Simulation summary

| Compound | Symmetry | Functional | Remark | Result | experiment |
|---|---|---|---|---|---|
| BaYCuS3 | Cmcm | DFT-r2SCAN | - | calculated minimum direct band gap 1.60 eV | - |
| Sr3Al3TaSi2O14 | P321 | DFT-HSE06 | - | calculated minimum direct band gap 6.47 eV; calculated Eg (with SOC) 6.39 eV; ρ_calc 4.54 g/cm3; energy relative to competing phases -9 meV per atom | - |
| MnVO3-II | - | DFT-HSE06 | - | calculated minimum direct band gap 0.98 eV | - |
| VO2(M1) | P21/c | r2SCAN+U | - | calculated minimum direct band gap 0.73 eV | - |
| cesium hexafluoronickelate(IV) | Fm-3m | DFT-HSE06 | - | calculated minimum direct band gap 4.73 eV | - |
| Ca2MgAl2Si3O12 | P-1 | DFT-HSE06 | - | calculated minimum direct band gap 6.92 eV | - |
| HgCrO4 | Cmcm | DFT-HSE06 | - | calculated minimum direct band gap 2.70 eV; calculated Eg (with SOC) 2.66 eV | - |
| PbTbCuSe3 | Pnma | DFT-HSE06 | 4f levels left out | calculated minimum direct band gap 2.14 eV; calculated Eg (with SOC) 1.76 eV | - |
| Be2Si2AsP3 | C2 | DFT-HSE06 | - | calculated minimum direct band gap 1.76 eV; calculated Eg (with SOC) 1.61 eV; ρ_calc 2.94 g/cm3; energy relative to competing phases 5 meV per atom | - |
| Ba4In2Te2Se5 | P4/mbm | DFT-HSE06 | - | calculated minimum direct band gap 2.75 eV | - |
| Ga5As3S3 | Pmm2 | DFT-HSE06 | - | calculated minimum direct band gap 1.75 eV | - |
| aluminum nitride | - | DFT-HSE06 | - | calculated minimum direct band gap 5.62 eV | band gap 6.09 eV (wurtzite, single crystal, 10 K, spectroscopic ellipsometry and photoluminescence) |